Simulation summary

[DFT (r2SCAN)] ε-Fe3Ge: electronic DOS in a window of about ±0.4 eV centered on the Fermi energy = 0.534 states/eV per atom, spin polarisation near the Fermi level = -19.96 %, maximum atom-resolved spin moment = 2.477 μB [experimental value: ordered moment 2 μB (hexagonal kagome, Mn3Sn type, for Fe)]
[DFT (PBEsol)] ordered CdS0.5Se0.5 (space group Pmmn), S_Se^{0} defect, supercell size: 32 atoms: electronic DOS in a window of about ±0.4 eV centered on the Fermi energy = 0.273 states/eV per atom
[r2SCAN+SOC] HfAuIn (space group P-6m2) (remark: doubtful): electronic DOS in a window of about ±0.4 eV centered on the Fermi energy = 0.443 states/eV per atom
[DFT (r2SCAN)] Ca3Au8Sn3 (space group P-1), O_i^{0} defect, supercell size: 28 atoms: electronic DOS in a window of about ±0.4 eV centered on the Fermi energy = 0.339 states/eV per atom
[DFT (PBEsol)] Y5Ru2Au (space group Fmmm), Ni substituting for Au, 1 in 4: electronic DOS in a window of about ±0.4 eV centered on the Fermi energy = 0.804 states/eV per atom
[r2SCAN+rVV10] Ti4N2PSb (space group P-6m2), Se_P defect, 1/4 substitution: electronic DOS in a window of about ±0.4 eV centered on the Fermi energy = 0.493 states/eV per atom
[DFT (LDA)] C15 TiCo2: electronic DOS in a window of about ±0.4 eV centered on the Fermi energy = 1.343 states/eV per atom
[DFT (r2SCAN)] Zr10CrSb4As (space group C2), V_Zr^{0} defect (6-fold site), supercell size: 32 atoms (remark: doubtful: the average over energy may be far from the value at the Fermi level itself, and can even change the other way): electronic DOS in a window of about ±0.4 eV centered on the Fermi energy = 0.754 states/eV per atom
[hybrid DFT (HSE06)] Hf2VC3 (space group P-3m1), Ge substituting for C (next to 3 Hf and 3 V), 1 in 12: electronic DOS in a window of about ±0.4 eV centered on the Fermi energy = 0.231 states/eV per atom
[MGGAC] CuInCrS4 (space group Imma): electronic DOS in a window of about ±0.4 eV centered on the Fermi energy = 0.474 states/eV per atom, spin polarisation near the Fermi level = 50.30 %, maximum atom-resolved spin moment = 2.906 μB
[DFT (r2SCAN)] Nb2CrFe3 (space group R-3m): electronic DOS in a window of about ±0.4 eV centered on the Fermi energy = 1.265 states/eV per atom
[BEEF-vdW] ScCu4ZnAl2 (space group P4/mmm), Cd_Al defect (8-fold site), 1/8 substitution: electronic DOS in a window of about ±0.4 eV centered on the Fermi energy = 0.392 states/eV per atom
[DFT (PBEsol)] NiIn2Te4 (space group I-4), Cu_Ni defect, 1/5 substitution: electronic DOS in a window of about ±0.4 eV centered on the Fermi energy = 0.626 states/eV per atom
[DFT (PBEsol)] Y2Ni2AlGa3 (space group Cm): electronic DOS in a window of about ±0.4 eV centered on the Fermi energy = 0.446 states/eV per atom, Voigt–Reuss–Hill shear modulus = 55.66 GPa, polycrystalline Young's modulus (Hill) = 141.1 GPa, largest normal-mode wavenumber at the simulation cell's Brillouin-zone center = 333.2 cm^-1, E_mix (ref. YNiGa2 and YNiAl2, both Cmcm) = -1.032 meV per atom, ν_VRH = 0.267
[HSE12s] LiPtSn (space group F-43m): electronic DOS in a window of about ±0.4 eV centered on the Fermi energy = 0.405 states/eV per atom
[hybrid DFT (HSE06)] AgCu2Cl4 (space group P-42m) (remark: doubtful: the run may have ended in a false, metastable or unconverged electronic or spin state): electronic DOS in a window of about ±0.4 eV centered on the Fermi energy = 0.233 states/eV per atom, spin polarisation near the Fermi level = -99.85 %, maximum atom-resolved spin moment = 0.354 μB
[DFT (PBEsol)] Cr2Co3Ir3 (space group Fmmm) (remark: doubtful): electronic DOS in a window of about ±0.4 eV centered on the Fermi energy = 1.044 states/eV per atom, spin polarisation near the Fermi level = 33.22 %, Voigt–Reuss–Hill shear modulus = 192.3 GPa, polycrystalline Young's modulus (Hill) = 458.8 GPa, largest normal-mode wavenumber at the simulation cell's Brillouin-zone center = 268.6 cm^-1, maximum atom-resolved spin moment = 1.534 μB
[DFT (PBEsol)] ScSeS (space group C2/m), Sc_Se^{0} defect, supercell size: 36 atoms: electronic DOS in a window of about ±0.4 eV centered on the Fermi energy = 0.209 states/eV per atom
[optB86b-vdW] Ti2AlN (space group P63/mmc): electronic DOS in a window of about ±0.4 eV centered on the Fermi energy = 0.450 states/eV per atom
[DFT (PBEsol)] Au5Ag2In6Sb2 (space group P1): electronic DOS in a window of about ±0.4 eV centered on the Fermi energy = 0.315 states/eV per atom
[HLE17] Mg3ZrAu2 (space group Pmc2_1), V_Mg^{0} defect (next to 5 Au and 8 Mg), supercell size: 24 atoms: electronic DOS in a window of about ±0.4 eV centered on the Fermi energy = 0.550 states/eV per atom
[rMS-RPBEl] MoIr7 (space group Fm-3m), V_Ir^{0} defect (next to 10 Ir and 2 Mo), supercell size: 32 atoms: electronic DOS in a window of about ±0.4 eV centered on the Fermi energy = 0.808 states/eV per atom
[BEEF-vdW] LaW8C9 (space group R3m), near configuration: electronic DOS in a window of about ±0.4 eV centered on the Fermi energy = 0.307 states/eV per atom
[DFT (r2SCAN)] TaNb7P8 (space group Cmm2), O substituting for P (site 3 of 5), 12.5% O: electronic DOS in a window of about ±0.4 eV centered on the Fermi energy = 0.327 states/eV per atom
[DFT (PBEsol)] Cu3Au-type PtNi3: electronic DOS in a window of about ±0.4 eV centered on the Fermi energy = 1.528 states/eV per atom, spin polarisation near the Fermi level = -48.73 %, maximum atom-resolved spin moment = 0.680 μB
[HSE12s] YPd4Ga8 (space group C2/m), neutral Pd vacancy, 26-atom cell: electronic DOS in a window of about ±0.4 eV centered on the Fermi energy = 0.269 states/eV per atom
[AM05] TiCuAl (space group I4mm), Au_Cu defect, 1/9 substitution: electronic DOS in a window of about ±0.4 eV centered on the Fermi energy = 0.714 states/eV per atom
[DFT (PBEsol)] HfNb2C2 (space group C2/m), Zr_Hf defect, 1/7 substitution: electronic DOS in a window of about ±0.4 eV centered on the Fermi energy = 0.337 states/eV per atom
[BLYP] NiCu6Zn (space group P4/mmm): electronic DOS in a window of about ±0.4 eV centered on the Fermi energy = 0.348 states/eV per atom
[hybrid DFT (HSE06)] GaAl3N2As2 (space group P3m1): electronic DOS in a window of about ±0.4 eV centered on the Fermi energy = 0.070 states/eV per atom
[DFT (PBEsol)] Mg3Au2Ag2 (space group C2/m): electronic DOS in a window of about ±0.4 eV centered on the Fermi energy = 0.272 states/eV per atom
[DFT (PBEsol)] HfZr2Pd (space group P4/mmm), Hf_i^{0} defect, supercell size: 32 atoms: electronic DOS in a window of about ±0.4 eV centered on the Fermi energy = 0.964 states/eV per atom